Computed values

A neutral V_Pt center (site 1 of 3) in trigonal TaPt₃S₄Se₄ (P3m1) (36 atoms/cell) was studied in r²SCAN+D3(BJ), where its density of states within about 0.4 eV of the Fermi level equals 0.414 states/eV per atom. Cl substituting for B (9-fold site) in Nb3B4 (C2/m) (1 in 20) was studied in DFT-PBEsol, where its density of states within about 0.4 eV of the Fermi level equals 0.323 states/eV per atom. rhombohedral Ge₂Se₃ (R3̄m) was studied in DFT (LDA), where its density of states within about 0.4 eV of the Fermi level equals 0.454 states/eV per atom. Within WC, tetragonal TiCo₂Al (P4/mmm) is found to have a density of states within about 0.4 eV of the Fermi level of 0.682 states/eV per atom, a spin polarisation near the Fermi level of 19.42 % and a largest spin moment on one atom of 0.452 μB. In the lab, TiCo2Al (Fm-3m) shows an ordered moment of 0.35 μB (for Co). RuPtNi2Si8 (P-1) was studied in MS1, where its density of states within about 0.4 eV of the Fermi level equals 0.236 states/eV per atom. Within DFT-PBEsol, UCu5 (F-43m) is found to have a density of states within about 0.4 eV of the Fermi level of 2.484 states/eV per atom. A neutral V_Co center in tetragonal Ta₄IrCo (P4/mcc) (24 atoms/cell) was studied in DFT-HSE06, where its density of states within about 0.4 eV of the Fermi level equals 0.704 states/eV per atom. A neutral Pd vacancy in PdAg3 (P63/mmc) (24-atom cell) was studied in HLE17, where its density of states within about 0.4 eV of the Fermi level equals 0.234 states/eV per atom.